Computed values

Task: estimate the DFT-LDA result for triclinic Br1 Mo1 Te4 in P$\bar{1}$, no. 2 (remark: doubtful).
Answer: hole effective mass (harmonic mean over directions) 0.752 mₑ

Q: What does rev-vdW-DF2 give for 3R-MoS$_{2}$?
A: The formation energy from the elements is -1.1 eV per atom.
As measured, MoS2 (P63/mmc) has a formation enthalpy of -275 kJ/mol (298 K).

Task: estimate the r2SCAN meta-GGA result for hexagonal S2 Sn1 Ta1 in P6$_{3}$/mmc, no. 194 (+2% biaxial strain in the (0001) plane).
Answer: average volume per atom 22 Å³/atom
When unstrained S2 Sn1 Ta1 (P63/mmc) is measured, the volume is 20.49 Å³/atom (diffraction).

Task: estimate the CHGNet 0.3.0 (machine-learned potential) result for SrAl2Si2 in P-3m1 (+2% uniaxial strain along [0001]) (remark: without LO-TO splitting).
Answer: highest optical phonon frequency at Γ 229 cm^-1

Q: What does DFT (PBEsol) give for L12 NbRu$_{3}$ (-1.6% biaxial strain in the (001) plane)?
A: The density is 11.69 g/cc, the average distance from each atom to its closest neighbor is 2.679 Å, the shortest center-to-vertex distance in the Nb coordination polyhedron is 2.679 Å, the largest Nb–ligand distance in the first coordination shell is 2.725 Å and the strain component in the direction normal to (001) is 1.798 %.

Q: What does DFT (PBEsol) give for monoclinic As1 Ga6 P4 Sb1 in Cm, no. 8?
A: The computed E$_{gap}$ is 0.7 eV.

Q: What does DFT (PBE) give for SnSi3O8 in Cmmm (Cmmm order)?
A: The lattice parameter a is 6.094 Å, the b is 6.290 Å, the c-axis length is 5.704 Å, the density is 5.028 g/cc and the average distance from each atom to its closest neighbor is 1.821 Å.

Q: What does DFT-LDA give for monoclinic Al1 Cu2 Ni1 in P2/m, no. 10 (+1% biaxial strain in the (001) plane)?
A: The computed E$_{gap}$ is 0.0 eV.

Q: What does DFT (PBEsol) give for trigonal Al1 As2 Ga2 N1 in P3m1, no. 156?
A: The elastic stiffness c33 is 193.2 GPa, the elastic stiffness c44 is 38.83 GPa, the Voigt-Reuss-Hill Poisson ratio ν$_{VRH}$ is 0.308, the calculated Vickers hardness (empirical relation) is 5.898 GPa, the longitudinal wave speed c$_{L}$ in a polycrystal is 5.312 km s⁻¹ and the transverse elastic wave velocity in the polycrystal is 2.799 km s⁻¹.

Task: estimate the r2SCAN meta-GGA result for half-Heusler TiCoSb in F$\bar{4}$3m, no. 216 (-2.4% uniaxial strain along [110]) (remark: without LO-TO splitting).
Answer: highest optical phonon frequency at Γ 273 cm^-1
Measurements on unstrained TiCoSb (half-Heusler, F-43m) find a highest zone-centre phonon of 264 cm⁻¹ (300 K, Raman spectroscopy).

Task: estimate the DFT (PBE) result for cubic Cl6 K2 W1 in Fm$\bar{3}$m, no. 225 (at 1 GPa).
Answer: average volume per atom 26 Å³/atom

Task: estimate the r2SCAN meta-GGA result for ScAlB2N4 in P3m1.
Answer: hole effective mass (harmonic mean over directions) 0.812 mₑ